formula	space group	case	functional	computed band gap E$_{g}$ [eV]	experiment
trigonal sodium titanium sulfide NaTiS$_{2}$	P$\bar{3}$m1	external pressure of 15 GPa	DFT-LDA	0.00	-
WMoAs2Br2	P3m1, no. 156	-	evGW0@PBEsol	0.88	-
rhombohedral barium aluminum zirconium oxide BaAl$_{2}$ZrO$_{6}$	R32	-	PBE0@PBE	5.69	-
In	R-3m	-	TASK	0.00	In (I4/mmm): band gap 0 eV (a metal, no gap)